{"formula": "1T-hafnium disulfide", "case": "-3% uniaxial deformation along [11-20]", "xc": "SOGGA11-X", "calculated band gap [eV]": 3.3, "experiment": "unstrained HfS2 (1T octahedral layered, P-3m1): band gap = 1.96 eV"}
{"formula": "ZnNiPtSc", "sg": "F222", "xc": "HSE06 hybrid DFT", "density of states within about 0.4 eV of the Fermi level [states/eV per atom]": 0.311}